Simulation summary

Calculations on the (100) Mg3Zn2O5 surface in #12 (t_film = 4.3 Å) with rigid-ion Morse (force field) yield a γ_surf of 2.89 J m⁻².

Calculations on Al3AsP2O12 in #5 with r2SCAN yield an effective mass of electrons of 0.82 mₑ.

With r2SCAN+rVV10, we obtain for BiSbI6 in #146 a harmonic mean of the directional hole effective masses of 1.352 mₑ.

Calculations on a (110) film of InP (about 12 Å thick, with As for the outermost P) with HSE06@PBE yield a computed energy gap of 1.64 eV.

Calculations on the (0001) surface of α-quartz GeO2 in P3221 (9.5 Å film) with HSEsol yield a VBM depth below vacuum of 9.60 eV.

With PBE+D3(BJ), we obtain for a sheet of Hf3ZrS8 in #164 (2L) an effective mass of electrons of 0.42 mₑ.

Calculations on cinnabar (HgS) in #154 with PBE0@PBE yield a computed largest energy gap near the Fermi level of 2.641 eV and a computed highest occupied to lowest unoccupied eigenvalue gap of 2.641 eV. Experimentally, it has a band gap of 2.1 eV (red form).

Calculations on a sheet of ZrSSe in R3m (3 layers) with LDA (remark: doubtful) yield a VBM depth below vacuum of 6.11 eV.

With r2SCAN, we obtain for the (100) t-HfO2 surface (t_film = 7.1 Å) a VBM depth below vacuum of 6.04 eV.

With LDA, we obtain for Ge2SiC in #160 a lattice parameter a of 3.527 Å, a length of lattice vector c of 17.93 Å, a ρ of 4.781 g/cm^3, a mean distance to the closest neighbouring atom of 2.093 Å and a shortest nearest-neighbor distance of 1.987 Å.

With HSE06, we obtain for a sheet of GeSSe in #156 (1L) a computed energy gap of 0.75 eV.

With PBEsol, we obtain for SnSi3 in P21/m a DOS within ~0.4 eV of E_F of 0.196 states/eV per atom.

With WC, we obtain for the (11-20) surface of TaNbC2 in R-3m (6.3 Å film) a computed energy gap of 0.00 eV.

Calculations on the (100) AgInSe2 surface in #129 (t_film = 7.9 Å) with PBE+D3(BJ) (remark: doubtful: it includes the strain energy of another functional's geometry) yield a γ_surf of 0.65 J m⁻².

Calculations on the (100) HfZrAs4 surface in #31 (t_film = 7.3 Å) with LDA yield a computed energy gap of 0.00 eV.

Calculations on the (010) InGaAlP3 surface in #44 (t_film = 8.0 Å) with r2SCAN yield a VBM depth below vacuum of 5.62 eV.

Calculations on the (010) PdBiSb surface in #2 (t_film = 10.9 Å) with LDA yield a DOS within ~0.2 eV of E_F of 0.474 states/eV per atom.

With PBEsol, we obtain for the (100) InGaSTe surface in #31 (t_film = 8.2 Å) a mean distance to the closest neighbouring atom of 2.579 Å, a z_max − z_min of the slab's atomic positions of 7.542 Å and a shortest nearest-neighbor distance of 2.491 Å.

Calculations on Fe2O3 in R-3c with LDA yield a net spin moment of 0.41 μB per atom. Experimentally, it has a saturation moment per atom of 0.002 μB (α (hematite), in a saturating field, along perpendicular to [111], weak ferromagnetic moment of canted antiferromagnet).

Calculations on a neutral Zr vacancy in baddeleyite (ZrO2) (supercell size: 24 atoms) with PBEsol yield a cell spin magnetic moment of 4 μ_B and a maximum local spin moment of 0.834 μ_B.

Calculations on Ga substituting for Sn in SnGe4C in #156 (site fraction 1/4) with LDA yield a substitutional energy of -0.79 eV.

With PBE, we obtain for PtTe2 in #12 a cell volume per atom of 25.9 Å³/atom. When PtTe2 (P-3m1) is measured, the volume is 24.43 Å³/atom (diffraction).

Calculations on the (110) HfZrN2 surface in #123 (t_film = 9.0 Å) with PBEsol yield a mean distance to the closest neighbouring atom of 2.187 Å, a z_max − z_min of the slab's atomic positions of 6.931 Å and a shortest nearest-neighbor distance of 2.102 Å.

Calculations on the (001) Ru2GeSi surface in #4 (t_film = 4.8 Å) with PBE yield a workfunction of 4.64 eV.

Calculations on HfVTe4 in #10 with PBE yield a net spin moment of 0.23 μB per atom.

With r2SCAN+rVV10, we obtain for neutral Mo on the W site (next to 4 S and 2 Se) in WMoS2Se2 in #6 (24-atom supercell, referenced to the pure elements) (remark: doubtful: it includes the strain energy of another functional's geometry) an energy of formation of -0.35 eV.

Calculations on the (100) surface of Pd4GeSi in C2/m (6.6 Å film) with PBEsol yield a mean distance to the closest neighbouring atom of 2.407 Å, a z_max − z_min of the slab's atomic positions of 4.547 Å and a shortest nearest-neighbor distance of 2.357 Å.

With PBE, we obtain for δ-TiH2 in Fm-3m a cell volume per atom of 7.2 Å³/atom. Experimentally, TiH2 (Fm-3m) has a volume of 7.42 Å³/atom (diffraction).

Calculations on the (110) surface of CrTaO4 in I41md (9.3 Å film) with r2SCAN yield a net spin moment of 0.50 μB per atom.

With PBEsol, we obtain for a sheet of In6Te3SeS2 (remark: doubtful) a VBM depth below vacuum of 5.57 eV.

With PET-OMat-S+D3(BJ) (machine-learned potential), we obtain for Sc4InN5 in #139 (remark: without LO-TO splitting) a highest-frequency Γ mode without LO–TO splitting of 633 cm-1.

Calculations on a neutral Hf vacancy (next to 3 C and 3 N) in Hf4CN3 in #166 (supercell size: 32 atoms) with SCAN yield a DOS within ~0.4 eV of E_F of 0.227 states/eV per atom.